Computed values

[Boltzmann equation in PET-OMat, on a structure that the potential relaxed and DFT didn't] cochromite (CoCr2O4), temperature: 300 (remark: without scattering by spins): lattice thermal conductivity along the b axis at 300 K from the Boltzmann transport equation with a machine-learning potential = 42.85 W/m·K, κph ∥ c (300 K, BTE, ML potential) = 42.85 W/m·K
[Boltzmann equation in PET-OMat, on a structure that the potential relaxed and DFT didn't] Ti2VO5 (No. 15), temperature: 300, grain: 50 (remark: without scattering by spins): lattice thermal conductivity along the b axis at 300 K from the Boltzmann transport equation with a machine-learning potential = 6.42 W/m·K, κph ∥ c (300 K, BTE, ML potential) = 7.29 W/m·K, orientationally averaged lattice thermal conductivity κ_lat with grain-boundary scattering (d = 50 nm, T = 300 K, ML potential, BTE) = 4.06 W/m·K
[Boltzmann equation in PET-OMat, on a structure that the potential relaxed and DFT didn't] TiV2O4 (No. 227), temperature: 300 (remark: without scattering by spins): lattice thermal conductivity along the b axis at 300 K from the Boltzmann transport equation with a machine-learning potential = 26.50 W/m·K, κph ∥ c (300 K, BTE, ML potential) = 26.50 W/m·K
[Boltzmann equation in PET-MAD, on a structure that the potential relaxed and DFT didn't] Y4C2F (No. 166), temperature: 300 (remark: without scattering by electrons; metallic, and in good metals electrons carry most of the heat; the lattice part leaves out scattering by electrons, so may be too high): lattice thermal conductivity along the b axis at 300 K from the Boltzmann transport equation with a machine-learning potential = 5.35 W/m·K, κph ∥ c (300 K, BTE, ML potential) = 1.70 W/m·K
[Boltzmann equation in PET-OMat, on a structure that the potential relaxed and DFT didn't] PbMn2O6 (No. 162), temperature: 300 (remark: without scattering by spins): lattice thermal conductivity along the b axis at 300 K from the Boltzmann transport equation with a machine-learning potential = 13.46 W/m·K, κph ∥ c (300 K, BTE, ML potential) = 12.21 W/m·K
[Boltzmann equation in PET-MAD, on a structure that the potential relaxed and DFT didn't] Sn2Te3 (No. 166), temperature: 300 (remark: without scattering by electrons; metallic, and in good metals electrons carry most of the heat; the lattice part leaves out scattering by electrons, so may be too high): lattice thermal conductivity along the b axis at 300 K from the Boltzmann transport equation with a machine-learning potential = 3.99 W/m·K, κph ∥ c (300 K, BTE, ML potential) = 0.65 W/m·K
[Boltzmann equation in PET-OMat, on a structure that the potential relaxed and DFT didn't] delafossite CuFeO2 (No. 166), temperature: 300 (remark: without scattering by spins): lattice thermal conductivity along the b axis at 300 K from the Boltzmann transport equation with a machine-learning potential = 12.15 W/m·K, κph ∥ c (300 K, BTE, ML potential) = 26.83 W/m·K; vs expt.: thermal conductivity = 6 W/(m K) (304 K)
[Boltzmann equation in PET-OMat, on a structure that the potential relaxed and DFT didn't] LiCr(CO3)2 (R-3), temperature: 300, grain: 20 (remark: without scattering by spins): lattice thermal conductivity along the b axis at 300 K from the Boltzmann transport equation with a machine-learning potential = 8.26 W/m·K, κph ∥ c (300 K, BTE, ML potential) = 2.38 W/m·K, orientationally averaged lattice thermal conductivity κ_lat with grain-boundary scattering (d = 20 nm, T = 300 K, ML potential, BTE) = 3.43 W/m·K
[Boltzmann equation in PET-OMat, on a structure that the potential relaxed and DFT didn't] Mn2TiO6 (No. 162), temperature: 300 (remark: without scattering by spins): lattice thermal conductivity along the b axis at 300 K from the Boltzmann transport equation with a machine-learning potential = 9.89 W/m·K, κph ∥ c (300 K, BTE, ML potential) = 7.72 W/m·K
[Boltzmann equation in PET-OMat, on a structure that the potential relaxed and DFT didn't] double perovskite Ca2CoTeO6, temperature: 300 (remark: without scattering by spins): lattice thermal conductivity along the b axis at 300 K from the Boltzmann transport equation with a machine-learning potential = 3.43 W/m·K, κph ∥ c (300 K, BTE, ML potential) = 3.90 W/m·K
[Boltzmann equation in PET-OMat, on a structure that the potential relaxed and DFT didn't] CuCrTeO6 (No. 102), temperature: 300 (remark: without scattering by electrons or spins): lattice thermal conductivity along the b axis at 300 K from the Boltzmann transport equation with a machine-learning potential = 15.76 W/m·K, κph ∥ c (300 K, BTE, ML potential) = 17.83 W/m·K
[Boltzmann equation in PET-OMat, on a structure that the potential relaxed and DFT didn't] LaCu3Cr4O12 (Im-3), temperature: 300 (remark: without scattering by spins): lattice thermal conductivity along the b axis at 300 K from the Boltzmann transport equation with a machine-learning potential = 17.51 W/m·K, κph ∥ c (300 K, BTE, ML potential) = 17.51 W/m·K